* tetragonal HfTl$_2$Br$_5$I (space group I4mm): DFT-LDA calculated bandgap energy 2.39 eV
* orthorhombic Al$_3$Cu$_3$Ni$_3$NbTi$_2$ (space group Imm2), at 10 GPa: HSE06 hybrid DFT calculated bandgap energy 0.00 eV
* triclinic WNbB$_2$ (space group P1), P1 order with 60% unlike pairs: r2SCAN meta-GGA calculated bandgap energy 0.00 eV
* monoclinic InCuSeS (space group Cc), P1 order with 67% unlike pairs: evGW0@r2SCAN calculated bandgap energy 0.37 eV [lab value: InCuSeS (alloy, I-42d): band gap = 1.2 eV]